Computed values

At the r2SCAN level, a $\mathrm{Ta_{Mo}}$ center in ReMoO$_6$ in P4mm, #99 (1 in 4) shows a DOS within ~0.4 eV of E$_F$ of 0.154 states/eV per atom. At the MACE-MPA-0 (machine-learned potential) level, the (11$\bar{2}$0) surface plane of In$_3$P$_2$As in P3m1, #156 (6.3 Å film) shows a surface energy γ of 0.5 J/m². At the PBEsol level, Mg6SSeTe4 in Cm, No. 8 shows a ΔH$_f$ of -1.0 eV atom⁻¹. At the LDA level, the (001) surface plane of ordered Si$_{0.5}$Ge$_{0.5}$ in Pmma, #51 (22.0 Å film, hydrogen-capped) shows a computed direct band gap of 0.559 eV. According to RPBE, Co$_3$RuSi$_8$ in Pm$\bar{3}$m, #221 has a DOS within ~0.4 eV of E$_F$ of 0.451 states/eV per atom. According to PBEsol, the (100) surface plane of barium metatantalate in Pbam, #55 (9.1 Å film) has an avg. NN distance r$_{NN}$ of 1.998 Å, a geometric slab thickness excluding atomic radii of 8.356 Å and a closest atom–atom distance of 1.826 Å. According to revPBE+D3(BJ), ordered Al$_{0.5}$Ga$_{0.5}$H$_3$ in Imma, #74 has a compression modulus of 32 GPa. According to PBE, the (010) surface plane of NbPt$_2$ in Immm, #71 (4.0 Å film) has a surface energy γ of 2.4 J/m². At the r2SCAN level, the (110) surface plane of LaIrP in I4$_1$md, #109 (8.7 Å film) shows a surface energy γ of 1.1 J/m². At the B3LYP level, GaAl$_2$As$_3$ in Cm, #8 shows a computed largest spacing between adjacent energy levels near the Fermi level of 2.619 eV and a computed energy gap between occupied and unoccupied states of 2.619 eV. According to PBE+D3(BJ), a two-dimensional crystal of tetradymite-type Bi$_2$Se$_2$Te (1 layer) has an ionization energy of 5.9 eV. At the PBEsol level, a thin (11$\bar{2}$0)-oriented layer of ThHg$_2$ (about 7 Å thick) shows a DOS within ~0.2 eV of E$_F$ of 0.987 states/eV per atom. At the PBEsol level, the (110) surface plane of ordered Mg$_{0.8}$Zn$_{0.2}$O in I4/mmm, #139 (8.5 Å film) shows an ionization energy of 4.9 eV. According to PBEsol, the (110) surface plane of zincblende zinc telluride (4.3 Å film) has an avg. NN distance r$_{NN}$ of 2.552 Å, a geometric slab thickness excluding atomic radii of 2.612 Å and a closest atom–atom distance of 2.552 Å. At the PBEsol level, a (0001) film of Ag (about 12 Å thick) (remark: doubtful) shows a DOS within ~0.2 eV of E$_F$ of 0.293 states/eV per atom. According to PBE+D3(BJ), ordered TiBr$_{1.5}$Cl$_{2.5}$ in P1, #1 has a compression modulus of 13 GPa. At the PBE+D3(BJ) level, Sn$_2$GeS$_3$Se$_3$ in P31m, #157 (remark: doubtful) shows a total (electronic + ionic) dielectric constant of 20. According to WC, the (010) surface plane of SnGeSi$_4$ in Cm, #8 (8.0 Å film, hydrogen-capped) has an electron affinity χ of 3.5 eV. According to PBE+D3(BJ), ordered Sn$_{0.5}$Ge$_{0.5}$Se$_{1.5}$S$_{0.5}$ in Pm, #6 has a Se–neighbour distance averaged over the 3 closest atoms of 2.645 Å and a S–neighbour distance averaged over the 3 closest atoms of 2.526 Å. According to PBEsol, chalcopyrite silver gallium telluride has a mean atomic volume of 30 Å3/atom. When it is measured, the volume is 29.51 Å³/atom (diffraction). At the r2SCAN+D4 level, a sheet of BiTeI in P63mc (2 layers) (remark: doubtful) shows an ionization energy of 5.4 eV. According to r2SCAN, a $\mathrm{I_{Te}}$ center (site 2 of 3) in VMoSTe$_3$ in P3m1, #156 (1 in 12) (remark: doubtful: it includes the strain energy of another functional's geometry) has a ΔE$_{sub}$ of 0.0 eV. According to PBEsol, the (111) surface plane of L12 Pd$_3$Fe (8.8 Å film) has an avg. NN distance r$_{NN}$ of 2.605 Å, a geometric slab thickness excluding atomic radii of 6.649 Å and a closest atom–atom distance of 2.594 Å. At the PBEsol+D3(BJ) level, the (11-20) surface of MgZn3O4 in P3m1 (4.9 Å film) shows an electron affinity χ of 4.0 eV. At the optB88-vdW level, a two-dimensional crystal of ZrSnS$_4$ in P2/m, #10 (1 layer) shows a cleavage energy of 0.4 J/m². According to PBE+D3(BJ), the (110) surface plane of chalcopyrite silver thiogallate (10.2 Å film) has a computed energy gap of 1.6 eV. Experiment gives bulk AgGaS2 (I-42d) a band gap of 2.7 eV (300 K, thermal gap). According to PBE, ordered Mg$_{0.2}$Zn$_{0.8}$Se$_{0.2}$Te$_{0.8}$ in Imm2, #44 has a CBM effective mass of 0.10 m₀. According to PBE, the (110) surface plane of MoCoSi in F$\bar{4}$3m, #216 (3.9 Å film) has an avg. NN distance r$_{NN}$ of 2.269 Å, a geometric slab thickness excluding atomic radii of 2.026 Å and a closest atom–atom distance of 2.230 Å. At the PBEsol level, the (100) surface plane of WRuO$_4$ in Cmmm, #65 (6.8 Å film) shows a DOS within ~0.2 eV of E$_F$ of 0.618 states/eV per atom. According to PBE+D3(BJ), a two-dimensional crystal of indium(III) phosphide in P4/nmm, #129 (1 layer) has a ΔH$_f$ of 0.4 eV atom⁻¹. At the r2SCAN level, In substituting for Hg in Hg2ZnTe3 in C2 (1 in 8) shows a unit cell dimension a of 7.397 Å, a lattice constant b of 4.787 Å, a unit cell dimension c of 10.44 Å, a mean dopant–neighbour distance over the 2 closest atoms of 2.892 Å and a per-atom volume change ΔV/V$_0$ of -0.509 %. According to HSE06, CdSbS$_2$Cl in Pnma, #62 has a computed energy gap of 2.4 eV.